DFT results

Formula	Space group	System	experiment	Functional	Remark	Result
LuCsS2	No. 194	(11-20) surface plane, 9.9 Å thick	-	DFT (LDA)	-	ionization potential 4.14 eV
GaAl3In2Se4S2	-	2D slab	-	DFT (PBEsol)	-	computed E_gap 2.00 eV
TiZrGe2Si2	No. 5	(100) surface plane, 6.6 Å thick	-	DFT (PBE)	-	work function 4.09 eV
W2SSe3	P3m1	neutral S-on-Se antisite (site 3 of 3), 24-atom cell	-	PBE+D3(BJ)	-	computed widest DOS gap near the Fermi level EF 0.846 eV; computed energy gap between occupied and unoccupied states 0.846 eV
Fe3InO6	No. 146	-	-	optB88-vdW	-	largest local spin magnetic moment μ_spin 3.721 Bohr magnetons
silver subfluoride (Ag2F)	No. 164	(11-20) surface plane, 7.4 Å thick	-	DFT (PBE)	-	work function 4.35 eV
SnGeSeTe	Cm	(010) surface, 8.4 Å film	-	DFT (PBEsol)	-	γ_surf 0.28 J m-2
Cu4NbTi	No. 38	(110) surface plane, 7.7 Å thick	-	DFT (PBEsol)	-	average DOS within approximately ±0.2 eV of the Fermi level 0.780 states/eV per atom
In3SrNaP4	No. 215	Pt-for-Na substitution (Pt_Na), 1 out of 4	-	DFT (PBE)	-	total spin moment per cell 1 Bohr magnetons; largest local spin magnetic moment μ_spin 0.179 Bohr magnetons
rock-salt TiN	-	C-for-N substitution (C_N), 1 out of 16	-	DFT (PBE)	doubtful: it includes the strain energy of another functional's geometry	substitutional energy 1.39 eV
ordered In1.5Al0.5O3	No. 146	Cd-for-In substitution (Cd_In) (site 1 of 3), 1 out of 12	-	DFT (LDA)	doubtful: it includes the strain energy of another functional's geometry	substitutional energy 3.10 eV
NiSiAs	F-43m	(110) surface, 3.9 Å film	-	DFT (LDA)	-	average DOS within approximately ±0.2 eV of the Fermi level 0.689 states/eV per atom
AlV2C MAX phase	-	-	-	revTPSS	-	average DOS within approximately ±0.4 eV of the Fermi level 0.543 states/eV per atom
Ag3AuCd4Sb4	P-43m	-	-	DFT (LDA)	doubtful: it includes the strain energy of another functional's geometry	AuCdSb–AgCdSb mixing energy (F-43m endmembers as reference) 0.601 meV/atom
graphite (C)	P63/mmc	sheet, 2 layers	C (graphene monolayer, P63/mmc): work function 4.4 eV (monolayer, UPS)	HSEsol	doubtful	work function 4.40 eV
W3Ge2Si4	No. 42	(010) surface plane, 20.8 Å thick	-	DFT (PBE)	-	γ_surf 1.88 J m-2
CrB-type VB	Cmcm	(001) surface, 8.9 Å film	-	DFT (PBE)	-	γ_surf 3.86 J m-2
MgZn3O4	P3m1	-	-	rigid-ion Morse (force field)	-	atomic volume 11.7 Å3/atom
VSnS4	-	sheet	-	DFT (LDA)	-	electron spin polarization in an energy window around EF 24.92 %; largest local spin magnetic moment μ_spin 0.439 Bohr magnetons
CaF2-type CoSi2	-	-	formation enthalpy -24.6 kcal/mol (298 K)	DFT (PBE)	doubtful: it includes the strain energy of another functional's geometry	ΔHf -0.38 eV/atom
ordered CoGe0.5Si0.5	No. 4	(100) surface plane, 9.0 Å thick	-	DFT (PBEsol)	-	γ_surf 1.76 J m-2
ZrNi2	Fd-3m	Pt substituting for Ni, 1 in 16	-	DFT (PBEsol)	-	substitutional energy -0.90 eV
TiSiO4	No. 65	(010) surface plane, 15.9 Å thick	-	DFT (PBE)	-	γ_surf 0.97 J m-2
Bi2Te3	No. 166	2D slab, 3-layer slab	Bi2Te3 (R-3m): electron affinity 5.2 eV	HSE06@PBE	-	electron affinity (EA) 4.31 eV
Zn3SSeTe	No. 156	-	-	MACE-MPA-0 (machine-learned potential)	-	atomic volume 24.5 Å3/atom
Sn2ReMoS8	No. 156	-	-	PBE+D3(BJ)	-	lattice parameter along the a axis 3.392 Å; lattice parameter c 23.58 Å
NbSiAs	P4/nmm	(100) surface, 3.5 Å film	bulk NbSiAs (PbFCl type, P4/nmm): band gap 0 eV (a metal, no gap)	DFT (PBE)	-	computed E_gap 0.00 eV
AlGa2As2Sb	No. 8	(010) surface plane, 8.4 Å thick	-	DFT (PBE)	-	electron affinity (EA) 3.96 eV
zinc-blende Si0.5Sn0.5	-	-	-	DFT (PBE)	-	lattice parameter along the a axis 6.067 Å; D_calc 4.367 g/cm3; average nearest-neighbor distance 2.627 Å; shortest distance between non-H atoms 2.627 Å
CuNi	No. 221	-	-	DFT (PBE)	-	ΔHf 0.09 eV/atom
2H-SiC	P63mc	(10-10) surface, 5.3 Å film, hydrogen-capped	-	PBE0@PBE	-	electron affinity (EA) 0.95 eV
ZnCl2	I-42d	Au substituting for Zn, 1 in 10	-	DFT (PBEsol)	-	⟨d⟩ from the doped site to its 4 NNs 2.405 Å; change in average atomic volume 7.786 %